Computed values

ZrTiO4 (P21), (001) surface, 5.1 Å film | r2SCAN meta-GGA | theoretical direct band gap: 3.191 eV [experiment: bulk ZrTiO4 (alloy, Pbcn): band gap = 3.65 eV (diffuse reflectance at room temperature)]
Pb1 Si1 Zr2 (Pmn21), (100)-oriented surface, t_film = 6.0 Å | DFT (PBE) | average nearest-neighbor distance ⟨dNN⟩: 2.789 Å | slab thickness d between the centres of the outermost atoms: 4.757 Å | shortest interatomic contact: 2.697 Å
delafossite CuInO2 (R-3m), (10-10) surface, 5.7 Å film | DFT-LDA (remark: doubtful: it includes the strain energy of another functional's geometry) | surface energy per unit area: 1.59 J/m^2
beta-brass (CuZn) (Pm-3m), Fe on the Cu site, 12.5% Fe substitution | DFT (PBEsol) | lattice parameter a: 2.900 Å | mean dopant-site bond length (CN = 8): 2.502 Å | volume change per atom: -0.619 %
In2 N1 P1 (P3m1), (11-20)-oriented surface, t_film = 7.8 Å | PET-OMat-S (machine-learned potential) | surface energy per unit area: 0.40 J/m^2
Ag1 Al1 (R-3m) | DFT (PBEsol) | density of electronic states g(E) within roughly 0.2 eV on either side of the Fermi level: 0.363 states/eV per atom
Ag1 K1 O1 (I4/mmm) | DFT (PBEsol) | ΔHf: -0.80 eV atom⁻¹
low cristobalite (SiO2), (001)-oriented surface, t_film = 8.8 Å | PBE+D3(BJ) (remark: doubtful: it includes the strain energy of another functional's geometry) | surface energy per unit area: 2.06 J/m^2 [experiment: SiO2 (amorphous): mean surface energy = 0.259 J/m² (296 K, surface in air, HF solution calorimetry)]
β-CoAl, (110)-oriented surface, t_film = 10.0 Å | revPBE | density of electronic states g(E) within roughly 0.2 eV on either side of the Fermi level: 0.582 states/eV per atom
InAlSb2 (P3m1) | PW91 | theoretical largest gap near EF: 0.363 eV | theoretical E_LUMO − E_HOMO: 0.363 eV
hexagonal TaSi2, (0001)-oriented surface, t_film = 10.9 Å | vdW-DF-cx | density of electronic states g(E) within roughly 0.2 eV on either side of the Fermi level: 0.713 states/eV per atom
Mo, (001)-oriented surface, t_film = 9.4 Å | DFT (PBE) (remark: doubtful: it includes the strain energy of another functional's geometry) | surface energy per unit area: 3.20 J/m^2 [experiment: Mo (bcc, Im-3m): mean surface energy = 2.2 J/m²]
Pt1 S2 Se2 Sn1 (P2/m), 2D sheet, 1-layer-thick film | rev-vdW-DF2 | electron affinity (EA): 4.93 eV
Mn1 P1, film with its surfaces parallel to the (001) planes, ~9 Å thick, outermost P replaced by B | DFT (PBEsol) (remark: doubtful: the cells may be in different spin or electronic states, so their differences needn't come from the stated change) | density of electronic states g(E) within roughly 0.2 eV on either side of the Fermi level: 0.636 states/eV per atom | spin polarisation near the Fermi level: -28.25 % | maximum site-projected spin moment: 1.727 μ_B
B1 N1 (Fmm2) | HSE03 | theoretical direct band gap: 5.643 eV [experiment: B1 N1 (hexagonal (h-B1 N1), P63/mmc): smallest direct gap = 6.4 eV (film, 300 K, photocurrent spectroscopy)]
Ge1 Ni2 O4 (Fd-3m), neutral interstitial H, 28-atom supercell | DFT (PBEsol) | maximum change in position of a host atom: 0.270 Å
Y2Ga2AlInN6 (P1), neutral N vacancy (site 4 of 6), 36-atom cell, from the pure elements | PET-OMat-S (machine-learned potential) | E_f: 2.06 eV
AlB2P3 (P3m1), Pb substituting for Al, 1 in 4 | optB88-vdW (remark: doubtful: it includes the strain energy of another functional's geometry) | substitutional energy: 3.88 eV
Ni3Sn2Sb2 (C2/m) | MACE-MPA-0 (machine-learned potential) | average volume per atom: 18.7 Å³/atom
γ-MoC (P-6m2), (11-20)-oriented surface, t_film = 7.2 Å | DFT (PBE) (remark: doubtful: it includes the strain energy of another functional's geometry) | surface energy per unit area: 3.35 J/m^2
Al5 As3 In1 P3 (P1) | GFN1-xTB (tight binding) | isotropic shear modulus μ (Hill approximation): 28.71 GPa | VRH Young's modulus: 74.90 GPa | largest normal-mode wavenumber at the simulation cell's Brillouin-zone center: 418.9 1/cm | Al5InP6–Al5InAs6 mixing energy (Cm endmembers as reference): -26.52 meV atom⁻¹
S2 Ti1 (P-3m1) | DFT-LDA (remark: doubtful: it includes the strain energy of another functional's geometry) | ΔHf: -1.46 eV atom⁻¹ [experiment: formation enthalpy = -407.1 kJ/mol, or -1.4064 eV/atom (A (low-temperature solid), 298 K)]
Al2 Cd1 (Immm), (100)-oriented surface, t_film = 10.1 Å | RPBE (remark: doubtful) | density of electronic states g(E) within roughly 0.2 eV on either side of the Fermi level: 0.413 states/eV per atom
K1 La1 O6 Ti2 (I-42m) | DFT (PBEsol) (remark: doubtful) | hole effective mass mh* harmonically averaged over directions: 1.169 m_e
tetradymite-type Sb2SeTe2, 2D sheet, 2-layer slab | PBE+D3(BJ) | average nearest-neighbor distance ⟨dNN⟩: 2.983 Å | vertical distance between the top and bottom atoms: 16.89 Å | mean layer spacing: 9.836 Å
rock-salt CdO, (001)-oriented surface, t_film = 7.1 Å | PBE+D3(BJ) (remark: doubtful: it includes the strain energy of another functional's geometry) | surface energy per unit area: 0.82 J/m^2 [experiment: CdO (Fm-3m): mean surface energy = 0.5 J/m² (rough surface enthalpy from heat of dissolution of powder, heat of solution calorimetry)]
ordered WSe1.5Te0.5 (P3m1), neutral Se vacancy (site 3 of 3), 24-atom cell, μi = μi(pure element) | rev-vdW-DF2 | E_f: 3.37 eV
Ca2 Ge4 Hf1 Mg2 Sc1 (Amm2) | DFT (PBEsol) | ΔHf: -0.59 eV atom⁻¹
Cd1 Pb1 Se1 Te1 (R3m), Sb on the Se site, on 1 of 7 sublattice sites | DFT (PBE) (remark: doubtful: it includes the strain energy of another functional's geometry) | substitutional energy: 1.52 eV
Hf2 Si8 Ta1 Zr1 (C222) | r2SCAN meta-GGA (remark: doubtful: it includes the strain energy of another functional's geometry) | ΔHf: -0.48 eV atom⁻¹
ordered FeSe0.75S0.25, 2D sheet | DFT (PBE) (remark: doubtful) | ΔHf: -0.34 eV atom⁻¹
velikite (Cu2HgSnS4), neutral Sn vacancy, 32-atom supercell | SCAN (remark: doubtful: the moment doesn't fit the electron count, so bands are partly filled on this k-mesh) | total spin moment ms of the cell: 0.997 μ_B | maximum site-projected spin moment: 0.061 μ_B